According to DFT-r2SCAN, KBaScPoO6 (space group R-3m) has a cell volume per atom of 15 Å3/atom. According to DFT-r2SCAN, Hf$_2$CuAu$_3$ (space group No. 129) has a cell volume per atom of 18 Å3/atom. According to DFT-r2SCAN, ScNbMnAl3 (space group P63mc) has a cell volume per atom of 17 Å3/atom. According to DFT-r2SCAN, Mn$_2$CoGe (space group No. 44) has a cell volume per atom of 13 Å3/atom. According to DFT-r2SCAN, Ta2Si (space group P4/nmm) (no spin) has a cell volume per atom of 17 Å3/atom. According to r2SCAN+rVV10, AlGeTe (space group No. 166) has a cell volume per atom of 28 Å3/atom. According to DFT-r2SCAN, Hf$_6$Ge$_4$Si$_4$SbTe (space group No. 25) has a cell volume per atom of 18 Å3/atom. At the DFT-r2SCAN level, LiBaCuTe$_2$ (space group No. 70) shows a cell volume per atom of 27 Å3/atom. At the DFT-r2SCAN level, Y$_2$MoO$_5$ (space group No. 12) shows a cell volume per atom of 13 Å3/atom. According to r2SCAN+U, Al4Mo2O9 (space group P-3c1) has a cell volume per atom of 10 Å3/atom. At the DFT-r2SCAN level, NaSr$_3$SiS$_3$ (space group No. 50) shows a cell volume per atom of 27 Å3/atom. According to DFT-r2SCAN, K3Er2IrS6 (space group C2/m) has a cell volume per atom of 23 Å3/atom. At the DFT-r2SCAN level, In3Hf6N4 (space group P-6m2) shows a cell volume per atom of 16 Å3/atom. According to DFT-HSE06, BeTi(AsO$_4$)$_2$ (space group No. 82) has a cell volume per atom of 16 Å3/atom. At the r2SCAN+rVV10 level, Bi$_3$SbTe$_6$ (space group No. 11) shows a cell volume per atom of 36 Å3/atom. According to DFT-r2SCAN, Ga9Al7O24 (space group P1) has a cell volume per atom of 10 Å3/atom. At the DFT-r2SCAN level, KHf$_4$Nb$_2$N$_9$ (space group No. 12) shows a cell volume per atom of 16 Å3/atom. According to r2SCAN+rVV10, ordered MgTe$_{0.25}$Se$_{0.75}$ (space group No. 215) has a cell volume per atom of 28 Å3/atom. At the HSE06+D3 level, CsMg$_2$SbTe (space group No. 164) shows a cell volume per atom of 34 Å3/atom. According to r2SCAN+rVV10, Sc$_2$O$_2$Te (space group No. 139) has a cell volume per atom of 16 Å3/atom. According to DFT (LDA), Zr$_5$In$_{12}$Sn$_3$ (space group No. 87) has a cell volume per atom of 21 Å3/atom. According to r2SCAN+rVV10, Mg$_2$InAsTe$_2$ (space group No. 186) has a cell volume per atom of 31 Å3/atom. Experimentally, NiTe2O5 (Pnma) has a volume of 14.20 Å³/atom (diffraction). According to r2SCAN+U, NiTe$_2$O$_5$ (space group No. 60) has a cell volume per atom of 14 Å3/atom. At the DFT-r2SCAN level, Ta3In (space group Pm-3n) shows a cell volume per atom of 19 Å3/atom.